DFT results

When Zr2PtPdGe2 (space group #187) is calculated with LDA, the density of states within about 0.2 eV of the Fermi energy is 0.660 states/eV per atom.
We ran r²SCAN on K2NiF4-type Sr2VO4 (+2.4% biaxial strain parallel to (100), zero out-of-plane strain) and found that its avg. NN distance rNN is 2.137 Å, its distance from strontium to the closest atom in its first coordination shell is 2.590 Å and its longest Sr–X distance (X = first-shell neighbor) is 2.718 Å.
When VCoSb (space group F-43m) (at 2.5 GPa) is calculated with r²SCAN (remark: doubtful), the unit-cell parameter a is 5.775 Å, the mass per unit volume is 7.987 g/cm³, the avg. NN distance rNN is 2.501 Å and the avg. NN distance at the Co site (8 neighbors) is 2.501 Å. In the lab, VCoSb (F-43m) at ambient pressure shows a = 5.772 Å (polycrystal, 93.01% dense, X-ray diffraction).
When Cs2AgAuTiS4 (space group C222) (at 1.5 GPa) is calculated with LDA, the volume is 24.3 Å³ per atom.
We ran MACE-MPA-0 (machine-learned potential) on Ti3Cu (space group #223) and found that its formation energy per atom is -0.05 eV per atom.
When wurtzite cadmium selenide (space group #186) is calculated with r²SCAN0, the calculated smallest direct gap is 2.617 eV. In the lab, it shows a band gap of 1.74 eV (hexagonal).
We ran HSE06 on TiRh2NiB (space group #123) and found that its calculated energy band gap is 0.00 eV.
When Pd2InAl (space group #225) is calculated with TPSS, the formation energy per atom is -0.65 eV per atom.
When SnGeSeTe (space group #31) is calculated with rVV10, the formation energy per atom is -0.27 eV per atom.
When Cd4SSeTe2 (space group #38) is calculated with Stillinger-Weber (force field), the volume is 29.9 Å³ per atom.
We ran rVV10 on Ge2SeTe (space group #160) and found that its C13 is 18.48 GPa, its C33 is 32.74 GPa, its C44 is 6.96 GPa and its VRH Poisson's ratio is 0.331.
We ran r²SCAN on MoWN2 (space group #187) and found that its density of states within about 0.2 eV of the Fermi energy is 0.664 states/eV per atom and its average Fermi velocity is 4.822 10⁵ m/s.
We ran GFN1-xTB (tight binding) on Si5CGe4 (space group #160) (-2% [0001] uniaxial strain) and found that its volume is 20.4 Å³ per atom.
When Ca3Ni2O5 (space group #71) is calculated with PBEsol (remark: doubtful), the min. optical phonon freq. at Γ (imag. as negative) is -90.32 cm⁻¹.
When ReAlSn (space group P4/nmm) is calculated with LDA (remark: doubtful: it includes the strain energy of another functional's geometry), the formation energy per atom is 0.03 eV per atom.
When hexagonal Mn3Sn (space group P63/mmc) is calculated with HSE06 (remark: without LO-TO splitting), the highest-frequency Γ mode without LO–TO splitting is 217 cm⁻¹.
We ran r²SCAN on rock-salt CdS (space group Fm-3m) (-1% biaxial strain in the (001) plane) and found that its volume is 20.1 Å³ per atom. As measured, unstrained CdS (F-43m) has a volume of 24.81 Å³/atom (diffraction).
When CsNaLi4AsP (space group Pmm2) is calculated with PBEsol (remark: doubtful), the orientationally averaged effective hole mass (harmonic average) is 0.396 mₑ.
We ran HSEsol on copper gallium telluride (space group #8) and found that its calculated energy band gap is 0.00 eV. Experimentally, CuGaTe2 (chalcopyrite, I-42d) has a band gap of 1.2 eV (300 K).
When BaCaOSe (space group #186) is calculated with BEEF-vdW, the C13 is 31.44 GPa, the C33 is 58.71 GPa, the C44 is 21.78 GPa, the VRH Poisson's ratio is 0.313, the longitudinal wave velocity of the polycrystalline aggregate is 4.017 km s⁻¹ and the transverse sound velocity vt of the polycrystalline aggregate is 2.095 km s⁻¹.
We ran evGW0@PBEsol on BaAl2SiSe6 (space group P1) and found that its calculated energy band gap is 3.65 eV.
We ran HISS on LuInSe2 (space group #160) (+1% biaxial strain parallel to (0001), zero out-of-plane strain) and found that its calculated smallest direct gap is 2.401 eV, its strain energy per atom is 1.653 meV per atom and its average of the two in-plane principal stresses (tension taken as positive) is 0.937 GPa.
When Cd5S3Te2 (space group #160) is calculated with r²SCAN, the formation energy per atom is -0.67 eV per atom.
We ran vdW-DF3-opt1 on α-PtO2 (space group P-3m1) and found that its min. optical phonon freq. at Γ (imag. as negative) is 503.1 cm⁻¹.